(0001) rhombohedral AlGaO3 surface [No. 148], 17.9-Å-thick slab / HSE06@PBE / calculated smallest direct gap 5.298 eV [measured: AlGaO3 (alloy, R-3c): band gap 6.45 eV (film, XPS energy-loss onset)]
(001) orthorhombic O3SnSr surface [No. 62], 11.6-Å-thick slab / rSCAN / electron affinity 4.61 eV
rhombohedral GeSnTe2 [No. 160] / SevenNet-l3i5 (machine-learned potential) / volume 30.6 Å³ per atom
trigonal MoSeTe [No. 156], 2D sheet, 4-layer slab / DFT (LDA) / cleavage energy 0.27 J/m²
InGaAsBi [R3m], (11-20) surface, 13.2 Å film / DFT (LDA) / ionization potential 4.62 eV
(001) C11b Ge2Mo surface, 16.4-Å-thick slab / rSCAN (remark: doubtful: it includes the strain energy of another functional's geometry) / surface energy 1.54 J/m²
cubic NiSi2 [No. 225] / DFT-PBEsol / density of states within about 0.2 eV of the Fermi level 0.294 states/eV per atom / mean Fermi velocity 6.676 10⁵ m/s
(010) orthorhombic AlAs2Ga2Sb surface [No. 44], 18.8-Å-thick slab / PBE+D3(BJ) (remark: doubtful: it includes the strain energy of another functional's geometry) / surface energy 0.77 J/m²
monoclinic SSeSn2 [No. 11], 2D sheet, layer count 1 / HSE06@PBE / calculated smallest direct gap 1.464 eV
SrAgAs [P63/mmc] / DFT-PBEsol / lattice constant a 4.490 Å / lattice constant c 8.293 Å [measured: a = 4.529, c = 8.291 Å (diffraction)]
(010) orthorhombic CoFe2 surface [No. 69], 4.0-Å-thick slab / DFT-PBEsol / mean distance to the nearest neighbour 2.359 Å / distance between the film's outermost nuclei 1.945 Å / shortest distance between two atoms 2.289 Å
In2SSe, Br_Se in a sheet, sublattice concentration 1/9 / DFT-r2SCAN (remark: doubtful) / net spin moment of the cell 0.500 μB / largest spin moment on one atom 0.013 μB
tetragonal Ga2S2Te [No. 109], Ga_i^0, periodic cell with 30 atoms / DFT-PBE / largest shift of a host atom 0.643 Å
cubic Al2LiRh [No. 225] / DFT-r2SCAN / density of states within about 0.2 eV of the Fermi level 0.352 states/eV per atom / mean Fermi velocity 8.614 10⁵ m/s
(110) cubic AgPb surface [No. 221], 15.5-Å-thick slab / DFT (LDA) / work function 4.30 eV
WMo3S6Se2 [P-6m2], neutral W-on-Mo antisite (site 1 of 2), 36-atom cell / DFT (LDA) / calculated widest gap near the Fermi level 0.709 eV / calculated gap between filled and empty levels 0.709 eV
monoclinic AsNb2P [No. 7] / DFT-PBEsol / mean distance from P to its 6 nearest neighbours 2.557 Å / mean distance from As to its 6 nearest neighbours 2.574 Å
CaCu5 [P6/mmm] / WC / density of states within about 0.4 eV of the Fermi level 0.399 states/eV per atom
trigonal AlBaHSi [No. 156], Ti_Al, biaxially strained by +0.5% in the ordered crystal's own (0001) plane, 1 out of 9 / WC (remark: doubtful: it includes the strain energy of another functional's geometry) / substitution energy 1.16 eV
tetragonal Cu2Si2Th [No. 139] / PET-MAD-S 1.6 (machine-learned potential) / volume 16.4 Å³ per atom
monoclinic Bi3S2SbTe4 [No. 8], 2D sheet, layer count 1 / PBE0@PBE (remark: doubtful) / electron affinity 3.88 eV
cubic Al3Zn [No. 221], Cu_Al, sublattice concentration 1/24 / DFT-PBE / substitution energy -0.14 eV
rhombohedral Ga2SeTe [No. 160], 2D sheet, layer count 1 / DFT (LDA) / cleavage energy 0.16 J/m²
(001) monoclinic HfO4Zr surface [No. 14], 8.1-Å-thick slab / HSE06@PBE / ionization potential 7.54 eV
triclinic S3SeSn2 [No. 2] / DFT (LDA) / calculated widest gap near the Fermi level 0.694 eV / calculated gap between filled and empty levels 0.694 eV
(100) orthorhombic O4RuW surface [No. 65], 13.5-Å-thick slab / DFT-r2SCAN / density of states within about 0.2 eV of the Fermi level 0.547 states/eV per atom
trigonal Fe2Ni [No. 164] / DFT-PBE / density of states within about 0.2 eV of the Fermi level 1.208 states/eV per atom / mean Fermi velocity 2.673 10⁵ m/s / spin polarisation near the Fermi level -68.02 % / largest spin moment on one atom 2.572 μB
(100) orthorhombic MoSi4W surface [No. 65], 4.5-Å-thick slab / DFT-PBEsol / density of states within about 0.2 eV of the Fermi level 0.719 states/eV per atom
tetragonal CuPtZr2 [No. 123] / EAM (force field) / volume 18.0 Å³ per atom
RbZn4As3 [P4/mmm], Ca substituting for Rb, 1 in 4 / DFT-PBE / substitution energy 0.22 eV
monoclinic GaSb3Se4Te2 [No. 8], 2D sheet, layer count 1 / r2SCAN+D3(BJ) / mean distance to the nearest neighbour 2.731 Å / height between the outermost atoms 6.758 Å / lattice constant a 4.014 Å / lattice constant b 7.159 Å
2H-NbS2 [P63/mmc] / PBE+D3(BJ) / density of states within about 0.2 eV of the Fermi level 0.868 states/eV per atom